Q: What does DFT (PBEsol) give for orthorhombic Ta₆VFe (Pmmm)?
A: The magnetization M is 0.02 μB/atom.

Task: estimate the r2SCAN meta-GGA result for orthorhombic Cd₂MgS₂Se (Imm2).
Answer: enthalpy of formation -1.04 eV per atom

Q: What does HSE06 hybrid DFT give for orthorhombic V₂TaGe₆ (C222) (using the Hf₂TaGe₆ cell parameters)?
A: The computed band gap is 0.00 eV.

Q: What does r2SCAN meta-GGA give for tetragonal BaPt₂B₂ (I4/mmm)?
A: The electronic DOS in a window of about ±0.2 eV centered on the Fermi energy is 0.269 states/eV per atom.

Task: estimate the BEEF-vdW result for tetragonal Ba₂GeO₄ (I4/mmm).
Answer: median energy of optical transitions 8.105 eV

Q: What does GW (G₀W₀@HSE06) give for monoclinic Pb₅S₂Se₂Te (C2/m) (-1.5% [010] uniaxial strain)?
A: The computed direct gap Eg,dir is 0.786 eV.

Task: estimate the optB88-vdW result for cubic KrF₂ (Fm3̄m).
Answer: electronic DOS in a window of about ±0.2 eV centered on the Fermi energy 3.081 states/eV per atom and mean magnitude of the group velocity on the Fermi surface 0.897 10⁵ m/s

Task: estimate the r2SCAN meta-GGA result for tetragonal FeTi₂Ga₂ (P4/mbm) (remark: doubtful).
Answer: volume per atom 15.3 Å3/atom

Task: estimate the HSE06+D3(BJ) result for rhombohedral VTe₂ (R3m) (at 0.5 GPa).
Answer: magnetization M 0.33 μB/atom

Q: What does r2SCAN+D3(BJ) give for monoclinic C₂H₅N₃O₃ (Cc)?
A: The average electron effective mass is 2.24 mₑ.

Task: estimate the DFT (PBEsol) result for tetragonal Ti₅WMn₄ (P4/mmm) (at 4 GPa).
Answer: volume per atom 13.0 Å3/atom

Q: What does r2SCAN meta-GGA give for tetragonal Bi₂FeAlO₆ (P4/mmm)?
A: The volume per atom is 10.9 Å3/atom.

Q: What does PET-MAD-S 1.6 (machine-learned potential) give for orthorhombic MgCd₄S₄Se (Imm2) (remark: without LO-TO splitting)?
A: The highest-frequency Γ mode without LO–TO splitting is 352 1/cm.

Q: What does r2SCAN0 give for monoclinic GaAl₂BN₄ (P2/m)?
A: The computed direct gap Eg,dir is 4.669 eV.

Q: What does DFT (PBEsol) give for triclinic Ba₈Sn₃GeP₈ (P1) (biaxially strained by -1.6% in the (001) plane)?
A: The hole eff. mass (directional harmonic avg.) is 0.503 mₑ, the ΔE vs. the undeformed cell is 4.146 meV/atom and the ⟨σ∥⟩ (tension positive) is -1.368 GPa.

Q: What does r2SCAN+D4 give for CO2 (Pbcn)?
A: The volume per atom is 14.3 Å3/atom.
Experimentally, CO2 (Pa-3) has a volume of 14.82 Å³/atom (150 K, diffraction).